Computed values

When Ti (P63/mmc) is measured, the volume is 17.66 Å³/atom (diffraction). Ti [Fm-3m] was studied in DFT (PBE), where its volume equals 17 Å³/atom.
Within DFT (PBE), IrLi2O6Os [R-3] (-2% biaxial strain parallel to (0001)) is found to have a volume of 10 Å³/atom.
In experiments on InSb (F-43m), the volume is 34.12 Å³/atom (diffraction). Within DFT (PBEsol), zinc blende indium antimonide [F-43m] is found to have a volume of 35 Å³/atom.
HfZrN2 [P4mm] (+1% biaxial strain in the (001) plane) was studied in PET-MAD-S 1.6 (machine-learned potential), where its volume equals 12 Å³/atom.